DFT (r2SCAN) run on HfThSi2O8 (I-4m2, no. 119) finished: crystallographic density Dx = 6.819 g/cc, average nearest-neighbor distance = 1.738 Å, unit cell dimension a = 6.877 Å, unit cell dimension c = 6.123 Å, mean nearest-neighbour (NN) distance of thorium for a coordination number of 8 = 2.369 Å, mean nearest-neighbour (NN) distance of hafnium for a coordination number of 8 = 2.234 Å
AM05 run on KRbRuO2Cl4 (I-4m2, no. 119) finished: mh* (harmonic average over directions) = 2.842 m0, highest Γ-point phonon frequency of the simulation cell = 914.6 cm⁻¹
TPSS run on rock-salt scandium monosulfide (Fm-3m, no. 225), +3.6% uniaxial strain along [110] finished: computed Eg = 0.0 eV; vs measured: unstrained ScS (Fm-3m): band gap = 0 eV (a metal, no gap)
DFT (PBEsol) run on NaRbBi2S4 (C2, no. 5) (remark: without LO-TO splitting) finished: maximum zone-center phonon frequency (no LO-TO splitting) = 263 cm⁻¹
hybrid DFT (HSE06) run on CaYSe2 (P4/mmm) finished: average DOS within approximately ±0.2 eV of the Fermi level = 0.254 states/eV per atom, Fermi-surface average of vF = 8.703 10⁵ m/s
rigid-ion Morse (force field) run on Sr2TiGeO6 (Fm-3m) finished: lowest optical phonon frequency at Γ (imaginary shown as negative) = 149.2 cm⁻¹
PBEsol+SOC run on SrCo3Ga2 (P6/mmm, no. 191) finished: net spin moment = 0.4 μB per atom
rVV10 run on Sn2ZrSe6 (R-3, no. 148), -1.2% biaxial strain in the (0001) plane finished: volume per atom = 27 Å3/atom
PET-OMat-S (machine-learned potential) run on ordered In0.5Al0.5Sb (P3m1, no. 156) finished: Tr(κL)/3 at 300 K = 11.69 W/m·K, lattice thermal conductivity perpendicular to the c axis at 300 K = 12.82 W/m·K, lattice thermal conductivity κL along c at 300 K = 9.432 W/m·K, orientation-averaged phonon thermal conductivity at 300 K for isotopically pure material = 11.79 W/m·K
HISS run on Pd5AuAg2 (P2/m) (remark: without LO-TO splitting) finished: maximum zone-center phonon frequency (no LO-TO splitting) = 202 cm⁻¹
DFT (r2SCAN) run on Ni4Ag4Ge (I4/mmm, no. 139) finished: net spin moment = 0.2 μB per atom
SCAN run on GaB2N2P (I-4m2), -1.5% biaxial strain in the (110) plane finished: strain energy = 6.602 meV per atom, average in-plane stress (tensile positive) = -7.153 GPa
HSE12s+SOC run on WMoGa (I4mm, no. 107) finished: volume per atom = 15 Å3/atom
MS0 run on Nb2Si (I4/mcm, no. 140), on the lattice of Zr2Si finished: average DOS within approximately ±0.2 eV of the Fermi level = 0.668 states/eV per atom
DFT (r2SCAN) run on strontium iodide (P-62m, no. 189), on the lattice of BaI2 finished: lowest optical phonon frequency at Γ (imaginary shown as negative) = -35.19 cm⁻¹, mean clamped-ion dielectric constant = 3.896, orientationally averaged refractive index in the long-wavelength limit = 1.974, birefringence Δn (ne − no) = -0.020; vs measured: SrI2 (Pbca): refractive index = 2.05 (at 435 nm, Eu-doped scintillator, at emission maximum)
DFT (r2SCAN) run on Cu2In (Fd-3m, no. 227) finished: room-temperature resistivity = 7 micro-ohm cm